compound	symmetry	system	measured	method	remark	result
boron nitride	No. 42	+1.5% biaxial strain parallel to (010), zero out-of-plane strain	unstrained BN (hexagonal (h-BN), P63/mmc): band gap = 5.8 eV (reflection)	GFN1-xTB (tight binding)	-	calculated band gap E$_{g}$ 3.67 eV
Hf2AlTiC4	Pmmm	+1% uniaxial strain along [100]	-	BLYP	-	density of states within about 0.2 eV of the Fermi energy 0.334 states/eV per atom
BaSrHfTiO$_{6}$	No. 129	(001) plane strained biaxially by -1.5%	-	DFT-HSE06	-	calculated smallest direct gap 3.349 eV
MgZn$_{2}$O$_{3}$	No. 146	under 15 GPa	MgZn2O3 (alloy, P63mc): band gap = 3.99 eV (film, optical transmission)	HSE06@PBE	-	calculated band gap E$_{g}$ 3.63 eV
Fe2NiPtB4	Pm	-3% biaxial strain in the (001) plane	-	DFT-r2SCAN	doubtful	total energy per atom referenced to zero strain 16.51 meV atom⁻¹; average in-plane stress (tensile positive) -9.097 GPa
alpha-tin(II) oxide	-	-	volume = 17.46 Å³/atom (diffraction)	DFT (LDA)	-	average volume per atom 16.9 Å³/atom
pyrophanite (MnTiO3)	R-3	+2% uniaxial strain along [0001], other dimensions held	unstrained MnTiO3 (R-3): ordered moment = 4.55 μB (powder, for Mn, 4.2 K, neutron diffraction)	DFT-PBEsol	-	hole effective mass (harmonic mean over directions) 2.293 m0; maximum local spin moment 4.165 μ_B; total energy per atom referenced to zero strain 2.805 meV atom⁻¹; uniaxial normal stress (compression negative) 4.767 GPa
TiW	Cmmm	+3.6% shear strain between [010] and [100]	-	DFT-PBEsol	-	mean NN distance 2.700 angstrom; minimum first-shell distance around W 2.700 angstrom; longest W–neighbour distance in the first coordination sphere 2.793 angstrom
W$_{3}$MoSe$_{6}$Te$_{2}$	No. 6	(001) plane strained biaxially by -0.8%	-	DFT-PBE	-	calculated band gap E$_{g}$ 0.81 eV
Sc$_{2}$Zn$_{2}$CP$_{2}$	No. 187	-3.6% biaxial strain parallel to (0001), zero out-of-plane strain	-	DFT-PBE	-	DOS at E$_{F}$ 0.188 states/eV per atom; total energy per atom referenced to zero strain 36.30 meV atom⁻¹; average in-plane stress (tensile positive) -10.16 GPa
CdSc$_{2}$O$_{4}$	No. 227	-	-	DFT-PBEsol	doubtful	hole effective mass (harmonic mean over directions) 0.858 m0
Al$_{2}$PSb	No. 115	-	-	DFT-PBE	-	a 4.138 angstrom; lattice constant c 5.872 angstrom; ρ$_{calc}$ 3.413 g/cm3; mean NN distance 2.493 angstrom; minimum first-shell distance around Al 2.446 angstrom; longest Al–neighbour distance in the first coordination sphere 2.635 angstrom
Mg$_{2}$Cd$_{2}$SeTe$_{3}$	No. 8	[001] axis strained uniaxially by +0.8%	-	DFT-r2SCAN	-	longest Se–neighbour distance in the first coordination sphere 2.707 angstrom; average Poisson strain -0.263 %
In$_{6}$GaAlN$_{8}$	No. 156	-	-	GFN1-xTB (tight binding)	without LO-TO splitting	highest optical phonon frequency at Γ 490 cm⁻¹
Al$_{4}$Se$_{3}$S	-	sheet	-	DFT-r2SCAN	-	mean NN distance 2.397 angstrom; thickness between the outermost atoms 4.903 angstrom; a 3.709 angstrom; unit cell dimension b 6.418 angstrom; average distance from the Al site to its 4 nearest neighbors 2.456 angstrom
strontium titanium oxide	No. 99	-	SrTiO3 (Pm-3m): smallest direct gap = 3.74 eV (photoelectrolysis quantum efficiency)	DFT-HSE06	-	calculated smallest direct gap 3.764 eV
CdCrF$_{4}$	No. 140	shear strain of +3% between the [110] and [001] directions	-	LDA+U	-	net spin moment 0.67 μ_B/atom
MgSn3O4	P4mm	-	-	rev-vdW-DF2	-	average volume per atom 17.9 Å³/atom
Sn$_{3}$SiO$_{8}$	No. 10	-	-	PET-MAD-S 1.6 (machine-learned potential)	-	average volume per atom 11.0 Å³/atom
Pb3Hf2SnO9	P4/mmm	-	-	LAK	-	calculated smallest direct gap 3.237 eV
Ni$_{4}$In$_{3}$Al$_{3}$	No. 10	[100] axis strained uniaxially by -2.4%	-	DFT-PBE	doubtful	total energy per atom referenced to zero strain 5.675 meV atom⁻¹
Ge$_{3}$Si$_{5}$	No. 156	shear strain of +5.4% between the [1-100] and [11-20] directions	-	DFT-PBE	-	mean NN distance 2.391 angstrom; minimum first-shell distance around Ge 2.399 angstrom; longest Ge–neighbour distance in the first coordination sphere 2.458 angstrom
MoCrN	No. 129	-	-	DFT-PBE	-	ρ$_{calc}$ 8.363 g/cm3; mean NN distance 2.028 angstrom; a 2.972 angstrom; lattice constant c 7.283 angstrom; average distance from the Mo site to its 5 nearest neighbors 2.152 angstrom
MgB$_{2}$C$_{2}$	No. 164	-	-	PET-OMAD-S (machine-learned potential)	-	average volume per atom 7.3 Å³/atom